First-principles data

Crystal  Space group  System  Theory  Remark  Result  expt.
Hg4SnSe5  R-3m  -  r²SCAN  -  volume 24.3 Å³ per atom  -
ScAgHfSe4  Imma  -  MACE-MPA-0+D3(BJ) (machine-learned potential)  without LO-TO splitting  top optical phonon 255 cm⁻¹  -
Ti2CrIr2NiGa2  P-4m2  -  r²SCAN  doubtful  elastic constant C13 184.0 GPa; elastic constant C33 226.9 GPa; elastic constant C44 125.9 GPa; largest spin moment on one atom 2.423 μB; orbital moment of the most magnetic element 0.038 μB; Poisson's ratio (Hill average) 0.361  -
MnN  I4/mmm  (001) biaxial strain, ε = +2%  HSE  -  calculated band gap 0.00 eV  -
MnCoPd2Ni2  P2/m  -  r²SCAN  -  density of states within about 0.2 eV of the Fermi level 0.642 states/eV per atom; spin polarisation near the Fermi level -52.97 %; largest spin moment on one atom 3.731 μB  -
In6GaN7  R3  ε_[1-100] = -1.2%, uniaxial  r²SCAN  -  energy relative to the unstrained cell 1.215 meV/atom; uniaxial stress, positive in tension -2.018 GPa  -
ScAsO3  R3m  -  LDA  -  bulk modulus 98 GPa  -
HfSn4Se10  P-3m1  ε_[1-100] = -3%, uniaxial  r2SCAN+D3(BJ)  -  energy relative to the unstrained cell 8.165 meV/atom; uniaxial stress, positive in tension -3.318 GPa  -
Rb2IrCl2Br4  I4/mmm  -  GGA-PBEsol  doubtful: the smearing may have much effect on the result  net moment 0.10 μB per atom  -
Sr2ZrPd3Sb4  P-4m2  -  GGA-PBEsol  -  lowest optical phonon at the zone centre (negative if imaginary) 34.80 cm⁻¹  -
RhPd4Zn5  P4/mmm  -  r²SCAN  -  lattice constant a 3.053 Å; lattice constant c 14.84 Å; density 10.27 g/cm³; mean distance to the nearest neighbour 2.606 Å  -
SnSe  I4/m  -  r²SCAN  -  volume 34.1 Å³ per atom  SnSe (Fm-3m): volume 27.27 Å³/atom (diffraction)
GaTaO4  P1  -  revPBE0  -  calculated band gap 5.29 eV  GaTaO4 (P2/c): band gap 4.61 eV (powder, diffuse reflectance)
InAlO3  R3c  (0001) biaxial strain, ε = -1.5%  evGW@r2SCAN  -  calculated smallest direct gap 5.116 eV  -
Ca5Pt4  C2/m  (001) biaxial strain, ε = +1.5%  GGA-PBEsol  doubtful: the k-mesh, or the interpolation on it, may be too coarse  density of states within about 0.2 eV of the Fermi level 0.304 states/eV per atom  -
Y6IrO12  R-3  +1.5% uniaxial strain along [0001]  MACE-MPA-0 (machine-learned potential)  -  volume 14.0 Å³ per atom  -